Formula, Symmetry, System, Method, Remark, Result, expt.
Ti2MoCo, No. 123, "substitutional Ni on the Co site, 1/8 substitution", r2SCAN meta-GGA, -, cell parameter a 4.327 Å; cell length c 3.081 Å; average of the 8 shortest interatomic distances from the doping site 2.680 Å; change in cell volume per atom 0.101 %, -
SrMg2Pd, No. 63, "neutral missing Mg atom, 32-atom simulation cell, with respect to the elemental phases", PET-OMat-S (machine-learned potential), -, E_f 1.12 eV, -
Ru2PtCuAl2, No. 65, "neutral missing Al atom, simulation box of 24 atoms", HISS, -, "near-Fermi-level density of states (DOS, window half-width ≈ 0.4 eV) 0.484 states/eV per atom", -
CaZn7O8, No. 156, "substitutional S on the O site (site 1 of 4), dopant: S, 6.25%", HSE06 hybrid DFT, -, computed largest energy gap near the Fermi level 2.358 eV; computed energy separation between the highest filled and lowest empty states 2.358 eV, -
Pb2O3, No. 148, "substitutional Sb on the Pb site (6-fold site), 1/16 substitution", DFT (PBEsol), -, cell parameter a 5.779 Å; cell length c 17.12 Å; average of the 6 shortest interatomic distances from the doping site 2.023 Å; change in cell volume per atom -1.296 %, -
LiCo6Ge6, No. 191, -, r2SCAN meta-GGA, -, volume 12.6 A^3/atom, volume = 13.12 Å³/atom (diffraction)
SrAg2InGa, No. 44, -, PET-OMat-S (machine-learned potential), -, bulk elastic modulus 47 GPa, -
La8Sn5P, No. 82, -, r2SCAN meta-GGA, -, "near-Fermi-level density of states (DOS, window half-width ≈ 0.4 eV) 0.659 states/eV per atom", -
BaMnP2S8, No. 147, -, r2SCAN meta-GGA, -, cell parameter a 5.881 Å; cell length c 8.663 Å; mass density 3.268 g/cc; nearest-neighbor distance averaged over all atoms 2.189 Å; minimum interatomic distance 1.999 Å, -
(010)-oriented Ca3Mg2In2 surface, No. 71, film 10.0 angstroms in thickness, BLYP, -, "near-Fermi-level density of states (DOS, window half-width ≈ 0.2 eV) 0.878 states/eV per atom", -
SrRuO3, No. 20, "substitutional Pb on the Sr site (10-fold site), 1/8 substitution", r2SCAN meta-GGA, -, ΔE_sub 4.53 eV, -
B2 ScIr, No. 221, "neutral Sc on the Ir site, simulation box of 32 atoms", r2SCAN meta-GGA, -, average outward breathing displacement of the defect's nearest neighbours 0.099 Å; max. displacement of host atoms 0.099 Å, -
GeSiN2O, No. 7, "substitutional Se on the O site (next to 1 Ge and 1 Si), 1/8 substitution", DFT-LDA, doubtful: it includes the strain energy of another functional's geometry, ΔE_sub 5.02 eV, -
Y3Ru2Al9, Immm, "neutral Ru vacancy, 28-atom cell, from the pure elements", MS1, doubtful: it includes the strain energy of another functional's geometry, E_f 2.29 eV, -
(11-20)-oriented Sc4Pt2CuZn surface, No. 166, film 6.9 angstroms in thickness, DFT (PBEsol), -, "near-Fermi-level density of states (DOS, window half-width ≈ 0.2 eV) 0.827 states/eV per atom", -
(100)-oriented Na2CN2 surface, No. 12, film 9.5 angstroms in thickness, rev-vdW-DF2, -, ionization potential 4.16 eV, -
Sc4C2SbP, No. 187, "substitutional Sn on the Sb site, 1/4 substitution", DFT-LDA, doubtful: it includes the strain energy of another functional's geometry, ΔE_sub 0.29 eV, -
Hf5In3, -, "(110) film, about 11 Å thick ({100} on the underlying cubic axes), with Ga for the outermost In", DFT (PBEsol), -, work function 3.87 eV, -
ZnB2C8N8, No. 164, "2D slab, 2-layer", rev-vdW-DF2, -, energy of cleavage 0.42 J/m^2, -
Sc3Hf4Zr4, No. 71, -, DFT (PBEsol), -, bulk elastic modulus 85 GPa, -
La26As13Te11Br2, No. 1, large pair separation, HSE06 hybrid DFT, doubtful: it includes the strain energy of another functional's geometry, binding energy Eb of the defect pair (negative for attraction) 0.004 eV, -
LaScCu4, P6/mmm, "(10-10) surface, 11.0 Å film", rev-vdW-DF2, -, "near-Fermi-level density of states (DOS, window half-width ≈ 0.2 eV) 0.773 states/eV per atom", -
Ta4ZnGaC2, No. 187, -, HSE06 hybrid DFT, -, computed energy gap 0.00 eV, -
RuRh3, No. 139, -, DFT (PBEsol), -, volume 13.5 A^3/atom, -
inverse spinel NiFe2O4, No. 74, "substitutional Au on the Ni site, 1/4 substitution", r2SCAN+rVV10, -, total spin magnetic moment of the cell 45 Bohr magnetons; maximum site-projected spin moment 4.070 Bohr magnetons, -
Zr2TiGe2, No. 127, -, OFR2, -, computed energy gap 0.00 eV, -
Sr2PdCu4Sb3, No. 115, -, HSE06 hybrid DFT, -, "near-Fermi-level density of states (DOS, window half-width ≈ 0.4 eV) 0.227 states/eV per atom", -
Y2PtSi, -, "film with its surfaces parallel to the (001) planes, thickness ≈ 7 Å, indices referred to the ordered cell, Lu substituted for the outermost Y", HSE06 hybrid DFT, -, work function 2.79 eV, -
Zr4GaC2, No. 63, "neutral missing Ga atom, 42-atom simulation cell, with respect to the elemental phases", r2SCAN+SOC, doubtful: it includes the strain energy of another functional's geometry, E_f 2.84 eV, -
Hf3NbN4, R-3m, "(11-20) surface, 4.7 Å film", r2SCAN meta-GGA, -, work function 3.65 eV, -
ZrSiSe4, No. 88, -, HSE06 hybrid DFT, -, cell parameter a 6.157 Å; cell length c 13.86 Å; mass density 5.501 g/cc; nearest-neighbor distance averaged over all atoms 2.378 Å; mean nearest-neighbour (NN) distance of zirconium for a coordination number of 8 2.810 Å, -
HfZr5VSb2, No. 38, -, DFT (PBEsol), -, volume 21.0 A^3/atom, -